{"compound": "Ga₄InP₂Sb₃", "space_group": "R3m", "system": "fixed InGa₄P₂As₃ cell", "method": "DFT (r2SCAN)", "average nearest-neighbor distance ⟨dNN⟩ [Å]": 2.385, "average of the 4 shortest interatomic distances from the Sb site [Å]": 2.512}
{"compound": "LuSb₂O₄Cl", "space_group": "P4/mmm", "method": "PET-OMat-S+D3(BJ) (machine-learned potential)", "elastic stiffness c44 [GPa]": 29.89, "ν_VRH": 0.258, "speed of sound (longitudinal, polycrystalline) [km/s]": 4.547, "transverse acoustic velocity vT in polycrystalline form [km/s]": 2.595, "ΘD (elastic) [K]": 348.1}
{"compound": "Au₂CuAsSe₄", "space_group": "I-42m", "method": "hybrid DFT (HSE06)", "computed energy gap [eV]": 0.00}
{"compound": "fluorite CaF₂", "system": "uniaxially strained by +1% along [110]", "method": "DFT (r2SCAN)", "volume per atom [Å^3/atom]": 13.5, "expt.": "unstrained CaF2 (Fm-3m): volume = 13.59 Å³/atom (diffraction)"}
{"compound": "Sn₂ScLiO₆", "space_group": "R3", "system": "uniaxially strained by +1.2% along [0001]", "method": "hybrid DFT (HSE06)", "average transverse strain [%]": -0.293}
{"compound": "IrBa", "space_group": "R-3m", "method": "DFT (r2SCAN)", "remark": "doubtful", "ωp ∥ c [eV]": 1.558}
{"compound": "SrZrPd2", "space_group": "P4/mmm", "method": "DFT (r2SCAN)", "formation enthalpy [eV/atom]": -0.62}
{"compound": "PbNi₂Ti", "space_group": "Fm-3m", "method": "DFT (LDA)", "formation enthalpy [eV/atom]": -0.20}
{"compound": "Hg₃Cd₄S₆Se", "space_group": "R3m", "system": "under an applied pressure of 1 GPa", "method": "DFT (PBEsol)", "volume per atom [Å^3/atom]": 25.0}
{"compound": "AlIn₃PSb₃", "space_group": "Amm2", "method": "PET-MAD-S 1.6 (machine-learned potential)", "G_Hill [GPa]": 22.20, "Hill-averaged Young's modulus [GPa]": 57.77, "ν_VRH": 0.301, "Vickers hardness (empirical model) [GPa]": 3.353, "speed of sound (longitudinal, polycrystalline) [km/s]": 3.903, "transverse acoustic velocity vT in polycrystalline form [km/s]": 2.082}
{"compound": "GaRhRuZr", "space_group": "F-43m", "method": "DFT (PBEsol)", "lowest zone-centre optic mode frequency (negative when imaginary) [cm-1]": 182.1}
{"compound": "Pb3ZnSe3Te", "space_group": "R3m", "system": "on the lattice of Pb3CdSe3Te", "method": "hybrid DFT (HSE06)", "lowest zone-centre optic mode frequency (negative when imaginary) [cm-1]": -33.00}
{"compound": "Ni₂Nb", "space_group": "I4/mmm", "method": "HSEsol", "density of states N(E) averaged over approximately EF ± 0.2 eV [states/eV per atom]": 0.331, "average Fermi velocity [10⁵ m/s]": 5.717}
{"compound": "GaAlZn₃CdNa₂S₈", "space_group": "P1", "method": "DFT (r2SCAN)", "formation enthalpy [eV/atom]": -1.10}
{"compound": "Hf2Ti2O", "space_group": "P4/mmm", "system": "+1% uniaxial strain along [110]", "method": "hybrid DFT (HSE06)", "density of states N(E) averaged over approximately EF ± 0.2 eV [states/eV per atom]": 0.499, "energy difference ΔE with respect to the unstrained lattice [meV atom⁻¹]": 1.087, "uniaxial stress (+ tensile, − compressive) [GPa]": 2.346}
{"compound": "Ga4BNP4", "space_group": "Cm", "method": "BLYP", "computed energy gap [eV]": 0.54}
{"compound": "GaYRb₂Br₆", "space_group": "R-3", "method": "DFT (r2SCAN)", "remark": "without LO-TO splitting", "highest phonon wavenumber at q = 0 (without LO–TO splitting) [cm-1]": 182}
{"compound": "Zn₃Hg₂S₂Te₃", "space_group": "Imm2", "system": "uniaxially strained by +2% along [100]", "method": "Stillinger-Weber (force field)", "lowest zone-centre optic mode frequency (negative when imaginary) [cm-1]": 39.06}
{"compound": "W₃Ge", "space_group": "P4/mmm", "method": "DFT (r2SCAN)", "volume per atom [Å^3/atom]": 15.5}
{"compound": "Al2RuGa3", "space_group": "R-3m", "system": "on the lattice of Mg2RuGa3", "method": "HSE12", "computed energy gap [eV]": 0.00}
{"compound": "InAuSc₂", "space_group": "P4/mmm", "system": "under an applied pressure of 1 GPa", "method": "DFT (PBEsol)", "remark": "doubtful", "average Fermi velocity [10⁵ m/s]": 3.194}
{"compound": "SnCaBa", "space_group": "P4/nmm", "method": "optB88-vdW", "remark": "doubtful: it includes the strain energy of another functional's geometry", "formation enthalpy [eV/atom]": -0.75}
{"compound": "ZrGd₃O", "space_group": "P-4m2", "system": "uniaxially strained by -4.5% along [001]", "method": "DFT (PBEsol)", "density of states N(E) averaged over approximately EF ± 0.4 eV [states/eV per atom]": 1.044, "max. Γ phonon freq. (computed cell) [cm-1]": 482.8, "maximum site-projected spin moment [μB]": 6.963, "energy difference ΔE with respect to the unstrained lattice [meV atom⁻¹]": 13.05, "uniaxial stress (+ tensile, − compressive) [GPa]": -4.539}
{"compound": "Zr₅TiC₃", "space_group": "R3", "method": "SevenNet-0 (machine-learned potential)", "volume per atom [Å^3/atom]": 16.9}
{"compound": "BeGa2SiN4", "space_group": "I-42m", "method": "DFT (r2SCAN)", "remark": "doubtful: two programs disagree under PBEsol", "lattice thermal conductivity in the c direction at room temperature [W m-1 K-1]": 80.36}
{"compound": "Pt₃SSe₂Te₃", "space_group": "P3m1", "system": "uniaxial strain ∥ [1-100]: +3%, transverse dimensions constant", "method": "r2SCAN+D3(BJ)", "lowest zone-centre optic mode frequency (negative when imaginary) [cm-1]": 22.09}
{"compound": "PdYP", "space_group": "P6₃/mmc", "system": "fixed LaPdP cell", "method": "DFT (r2SCAN)", "lowest zone-centre optic mode frequency (negative when imaginary) [cm-1]": 62.73}
{"compound": "Rb2TeS2F4", "space_group": "C2/m", "method": "DFT (r2SCAN)", "low-frequency dielectric constant": 6.1}
{"compound": "Na2In3Br5", "space_group": "C2/m", "method": "GAM", "volume per atom [Å^3/atom]": 36.1}
{"compound": "Li2InGaO4", "space_group": "I-4", "method": "PET-OMat-S+D3(BJ) (machine-learned potential)", "remark": "without LO-TO splitting", "highest phonon wavenumber at q = 0 (without LO–TO splitting) [cm-1]": 626}
{"compound": "BSi₂P", "space_group": "I-42d", "method": "PET-MAD-S 1.6+D3(BJ) (machine-learned potential)", "remark": "without LO-TO splitting", "highest phonon wavenumber at q = 0 (without LO–TO splitting) [cm-1]": 763}
{"compound": "Pb₂O₃", "space_group": "P2₁/c", "system": "uniaxial strain ∥ [100]: +3%, transverse dimensions constant", "method": "DFT (PBEsol)", "remark": "doubtful", "one-third of the trace of the high-frequency dielectric tensor": 7.521, "directionally averaged long-wavelength refractive index": 2.742}